BaB3O6H (P2_1, #4) was studied in r2SCAN, where its V/N equals 11.6 Å3/atom. Within r2SCAN, Pa2CN2 (P-3m1) is found to have a V/N of 14.8 Å3/atom. AgI2O5F (Pc) was studied in r2SCAN, where its V/N equals 16.6 Å3/atom. Within r2SCAN, Na3Dy2B3O9 (C2, #5) is found to have a V/N of 11.0 Å3/atom. Within r2SCAN, MoTlLiO4 (R3, #146) is found to have a V/N of 18.2 Å3/atom. SnCdLaSb (P4/nmm, #129) was studied in r2SCAN, where its V/N equals 27.9 Å3/atom. Experimentally, PbCsF3 (Pm-3m) has a volume of 22.12 Å³/atom (diffraction). PbCsF3 (R3m, #160) was studied in r2SCAN+rVV10, where its V/N equals 21.8 Å3/atom. Ag2KSb (Cmcm, #63) was studied in PBEsol, where its V/N equals 26.2 Å3/atom. Na9H4F5 (Immm, #71) was studied in HSE06+D3, where its V/N equals 12.1 Å3/atom. Pb8AuCs6 (R-3, #148) was studied in r2SCAN, where its V/N equals 48.3 Å3/atom. TiCdNa2S4 (I-4, #82) was studied in r2SCAN+rVV10, where its V/N equals 25.3 Å3/atom. Within r2SCAN, AlRh2Mg (Fm-3m, #225) is found to have a V/N of 13.8 Å3/atom. CaLa2Te4 (I-42d) was studied in r2SCAN+rVV10, where its V/N equals 32.0 Å3/atom. Within r2SCAN+rVV10, CeNBr (P4/nmm) is found to have a V/N of 20.6 Å3/atom. ScNaF3 (Cmcm, #63) was studied in r2SCAN+rVV10, where its V/N equals 12.8 Å3/atom. Within r2SCAN+rVV10, TiLi2N2 (I-42d, #122) is found to have a V/N of 10.5 Å3/atom. LiMgRh (F-43m) was studied in r2SCAN+rVV10, where its V/N equals 17.7 Å3/atom. HfKSe2 (P6_3/mmc, #194) was studied in r2SCAN, where its V/N equals 25.0 Å3/atom. Cu2CaLiAs2 (P-3m1, #164) was studied in r2SCAN, where its V/N equals 16.8 Å3/atom. TaI2Cl2 (Immm, #71) was studied in r2SCAN+rVV10, where its V/N equals 30.1 Å3/atom. TaH (P4/nmm, #129) was studied in PBEsol, where its V/N equals 10.1 Å3/atom. Ca2Li3Cl7 (P-1, #2) was studied in r2SCAN+rVV10, where its V/N equals 22.6 Å3/atom. Experimentally, Na2TeO3 (P21/c) has a volume of 14.67 Å³/atom (diffraction). Na2TeO3 (P2_1/c, #14) was studied in r2SCAN+rVV10, where its V/N equals 14.2 Å3/atom. As measured, GaAs (F-43m) has a volume of 22.59 Å³/atom (diffraction). GaAs was studied in r2SCAN, where its V/N equals 22.7 Å3/atom.